optB86b-vdW run on MnGa₄ [Im3̄m, no. 229] finished: ΔHf = -0.18 eV per atom
vdW-DF-cx run on alpha-TiAu finished: ΔHf = -0.47 eV per atom
LAK run on AlN [F-43m] finished: ΔHf = -1.53 eV per atom [measured: AlN (wurtzite, P63mc): formation enthalpy -318.4 kJ/mol (300 K)]
r2SCAN0 run on åkermanite (dicalcium magnesium disilicate) finished: ΔHf = -3.27 eV per atom [measured: formation enthalpy -3877.2 kJ/mol (akermanite, 298 K)]
HSE06, corrected for spin-orbit coupling run on D022 VPt₃ finished: ΔHf = -0.57 eV per atom [measured: formation enthalpy -110 kJ/mol (direct synthesis calorimetry at 1473 K)]
MS2 run on K₂Ca(CO₃)₂ [R3̄m, no. 166] finished: ΔHf = -2.05 eV per atom
PBE0 run on TlAsSe₂ [P2₁/c, no. 14] (remark: it relaxed far from the starting structure) finished: ΔHf = -0.27 eV per atom
MS2 run on manganese distannide (MnSn₂) [I4/mcm, no. 140] finished: ΔHf = -0.05 eV per atom [measured: formation enthalpy -27.4 kJ/mol (tetragonal, 298 K)]
vdW-DF2 run on B1 rubidium fluoride finished: ΔHf = -2.95 eV per atom [measured: formation enthalpy -131.9 kcal/mol (298 K)]
B3LYP run on PdIn [Pm3̄m, no. 221] finished: ΔHf = -0.57 eV per atom [measured: formation enthalpy -122.8 kJ/mol, or -0.6364 eV/atom (powder, 320 K, liquid-tin solution calorimetry)]
revPBE+D3 run on titanium nitride (TiN) finished: ΔHf = -1.87 eV per atom [measured: formation enthalpy -337.9 kJ/mol, or -1.751 eV/atom (fcc metal lattice, 298 K)]
PBE0 run on K₃Ta₂AsSe₁₁ [Cc, no. 9] finished: ΔHf = -0.83 eV per atom